DFT-r2SCAN run on HgMoO4 (mercury molybdenum oxide) (space group C2/c, #15) (remark: without LO-TO splitting) finished: top optical phonon = 932 cm⁻¹
MACE-MPA-0 (machine-learned potential) run on LuTa2Ge2 (space group I4/mmm) (remark: without LO-TO splitting) finished: top optical phonon = 257 cm⁻¹
DFT-PBEsol run on GaAl3N4 (space group P3m1), at 5 GPa (remark: without LO-TO splitting) finished: top optical phonon = 827 cm⁻¹
DFT-r2SCAN run on K2NiF4-type Rb2ZnF4 (space group I4/mmm, #139) (remark: without LO-TO splitting) finished: top optical phonon = 370 cm⁻¹
MACE-MPA-0 (machine-learned potential) run on CsKPdC2 (cesium potassium palladium carbide) (space group P3m1, #156) (remark: without LO-TO splitting) finished: top optical phonon = 1861 cm⁻¹
DFT-PBEsol run on Sc4AgAl3 intermetallic (space group Pmmm, #47) (remark: without LO-TO splitting) finished: top optical phonon = 332 cm⁻¹
DFT-HSE06 run on LaYCN2O2 (space group P3m1, #156), at 20 GPa (remark: without LO-TO splitting) finished: top optical phonon = 2268 cm⁻¹
optPBE-vdW run on antiperovskite Sr3SnO, +1.6% uniaxial strain along [001] (remark: without LO-TO splitting) finished: top optical phonon = 252 cm⁻¹
rVV10 run on γ-H4NI (remark: without LO-TO splitting) finished: top optical phonon = 3125 cm⁻¹
DFT-r2SCAN run on K2AlO2F (space group P-3m1, #164), on the lattice of K2RhO2F (remark: without LO-TO splitting) finished: top optical phonon = 600 cm⁻¹
AM05 run on B2 PtAl (remark: without LO-TO splitting) finished: top optical phonon = 232 cm⁻¹
rVV10 run on MoSe2 (space group P-6m2) (remark: without LO-TO splitting) finished: top optical phonon = 328 cm⁻¹ [expt.: MoSe2 (2H, P63/mmc): highest zone-centre phonon 353 cm⁻¹ (few layers, film, 2 layers, 300 K, confocal Raman)]